First-principles data

ScPt [Cmcm] was studied in r²SCAN, where its volume per atom equals 18.6 Å³/atom. In experiments on ScPt (Pm-3m), the volume is 17.48 Å³/atom (diffraction).
Within r²SCAN, Pd5ScZr4 [P4/mmm] is found to have a magnetic moment of 0.00 μB/atom.
Within r²SCAN, IrP3Si3 [P2_1] is found to have a closest Si–P contact distance of 2.23 Å and a closest Ir–Si contact distance of 2.31 Å.
Within r²SCAN, antiperovskite AlCDy3 is found to have an elastic tensor component C11 of 185 GPa, an elastic tensor component C12 of 33.5 GPa and an elastic tensor component C44 of 64.4 GPa.